Calculated properties

Q: What does PBEsol give for substitutional B on the Si site (B_Si) (site 1 of 3) in SnSi₂Ge₃ in P2, monoclinic (site fraction 1/8)?
A: The cell length a is 5.635 Å, the length of lattice vector b is 5.720 Å, the lattice parameter c is 8.927 Å, the ⟨d⟩ from the doped site to its 4 NNs is 2.137 Å and the atomic volume change ΔΩ/Ω0 is -3.531 %.

Task: estimate the PBE result for the (110) surface of Nb2RhGa in Pmmm (4.6 Å film).
Answer: electronic density of states near the Fermi level (within about 0.2 eV) 1.118 states/eV per atom

Q: What does r2SCAN give for the Nb-Al-Sn compound Nb₆AlSn in Pm3̄, cubic?
A: The crystallographic density Dx is 8.109 g/cc, the average nearest-neighbor distance is 2.629 Å, the cell length a is 5.241 Å, the mean nearest-neighbour (NN) distance of aluminum for a coordination number of 12 is 2.910 Å and the mean nearest-neighbour (NN) distance of tin for a coordination number of 12 is 2.951 Å.

Q: What does MACE-MPA-0 (machine-learned potential) give for the neutral Ga vacancy (V_Ga) (site 6 of 6) in Ga₆As₅Sb in P1, triclinic (24 atoms per supercell, pure elements as reference)?
A: The E_form is 1.92 eV.

Q: What does PBE give for Cd substituting for In in InAl2N3 in Cmc21 (1 in 6)?
A: The cell length a is 9.872 Å, the length of lattice vector b is 5.670 Å, the lattice parameter c is 5.232 Å, the ⟨d⟩ from the doped site to its 4 NNs is 2.283 Å and the atomic volume change ΔΩ/Ω0 is 0.366 %.

Q: What does PET-OMAD-S (machine-learned potential) give for CsKPtCl₃Br₃(112̄0) surface in R3m, rhombohedral (t_film = 3.7 Å)?
A: The specific surface energy is 0.09 J/m².

Task: estimate the LDA result for SnGeSi₄ in Imm2, orthorhombic.
Answer: me* 0.28 m₀

Task: estimate the LDA result for Sb substituting for S (next to 3 W) in TaWS4 in P-6m2 (25% Sb).
Answer: electronic density of states near the Fermi level (within about 0.4 eV) 0.643 states/eV per atom

Q: What does MACE-MPA-0 (machine-learned potential) give for HfZr2N3 in P21/m?
A: The atomic volume is 12.0 A^3/atom.

In experiments on LaH2 (Fm-3m), the band gap is 0 eV (metallic, no gap).
Q: What does PBE give for cubic LaH₂?
A: The calculated band gap is 0.00 eV.

Q: What does PBE+D3 give for orthorhombic Cd₂SnO₄(010) surface (t_film = 10.1 Å) (remark: doubtful: it includes the strain energy of another functional's geometry)?
A: The specific surface energy is 1.09 J/m².

Task: estimate the PET-MAD-S 1.6+D3(BJ) (machine-learned potential) result for zirconium titanium sulfide (ZrTiS₆) in Pm, monoclinic.
Answer: shear modulus (VRH average) 25.66 GPa, VRH-averaged elastic modulus E 63.28 GPa, ΔH_mix relative to TiS₃ (P21/m) and ZrS₃ (P21/m) 16.94 meV per atom and Poisson's ratio (Hill) 0.233

As measured, bulk Ge2SeS (alloy, Pnma) has a band gap of 1.38 eV (polarised absorption and photoreflectance).
Task: estimate the LDA result for a sheet of Ge₂SeS in Pmc2₁, orthorhombic (thickness 1 layer).
Answer: calculated band gap 1.22 eV

Q: What does PBEsol give for SrPd2As2 in I4/mmm?
A: The enthalpy of formation is -0.78 eV per atom.

Experimentally, AlAs (F-43m) has an ionisation energy of 6 eV.
Q: What does HSE06@PBE give for the (110) surface of zinc-blende AlAs in F-43m (6.1 Å film)?
A: The E_vac − E_VBM is 5.77 eV.

Task: estimate the PET-OMat-S (machine-learned potential) result for Pb₃Sn₂Se₂S₃ in C2/m, monoclinic.
Answer: shear modulus (VRH average) 24.25 GPa, VRH-averaged elastic modulus E 62.19 GPa, highest Gamma-point phonon wavenumber of the calculated cell 193.6 cm-1, ΔH_mix relative to Pb₃Sn₂S₅ (C2/m) and Pb₃Sn₂Se₅ (C2/m) 6.715 meV per atom, Poisson's ratio (Hill) 0.282 and polycrystalline longitudinal sound velocity 3.442 km s⁻¹